{"compound": "ordered Hg0.5Zn0.5Te", "space_group": "P63mc", "method": "DFT-PBEsol", "K0 [GPa]": 45}
{"compound": "NiAuPd2In2", "space_group": "P3m1", "method": "SevenNet-0 (machine-learned potential)", "K0 [GPa]": 126}
{"compound": "ordered CdSe0.2Te0.8", "space_group": "I4/mmm", "method": "PET-OMAD-S (machine-learned potential)", "K0 [GPa]": 55}
{"compound": "Re2MoO9", "space_group": "P4/mmm", "method": "CHGNet 0.3.0 (machine-learned potential)", "K0 [GPa]": 196}
{"compound": "AlGaInSb3", "space_group": "Cm", "method": "DFT-r2SCAN", "K0 [GPa]": 51}
{"compound": "Cr2ZnO4", "space_group": "I41/amd", "method": "DFT-r2SCAN", "K0 [GPa]": 200, "measured": "Cr2ZnO4 (spinel, Fd-3m): bulk modulus 183.1 GPa"}
{"compound": "ordered AlAs0.5Sb0.5", "space_group": "P-4m2", "method": "DFT (LDA)", "K0 [GPa]": 65}
{"compound": "OsSe2", "space_group": "Pnnm", "method": "DFT-PBE", "K0 [GPa]": 140}
{"compound": "AgFe3", "space_group": "Pm-3m", "method": "DFT (LDA)", "K0 [GPa]": 152}
{"compound": "delta-TaN", "space_group": "Fm-3m", "method": "DFT-r2SCAN", "K0 [GPa]": 353, "measured": "TaN (P-6m2): bulk modulus 351 GPa (powder, in situ high-pressure X-ray diffraction)"}
{"compound": "Zn2CdMgTe4", "space_group": "Pm", "method": "DFT-PBEsol", "K0 [GPa]": 43}
{"compound": "B1 YN", "method": "DFT-PBE", "K0 [GPa]": 157}